Computed values

Within DFT-r2SCAN, alpha-GeTe (space group R3m) (+3% biaxial strain in the (11-20) plane) (remark: without LO-TO splitting) is found to have a highest Γ-point phonon frequency of 163 1/cm. In the lab, unstrained GeTe (rhombohedral ferroelectric, R3m) shows a highest zone-centre phonon of 127 cm⁻¹ (Raman scattering).
Within DFT-PBEsol, dibarium silicide (space group Pnma) (remark: without LO-TO splitting) is found to have a highest Γ-point phonon frequency of 216 1/cm.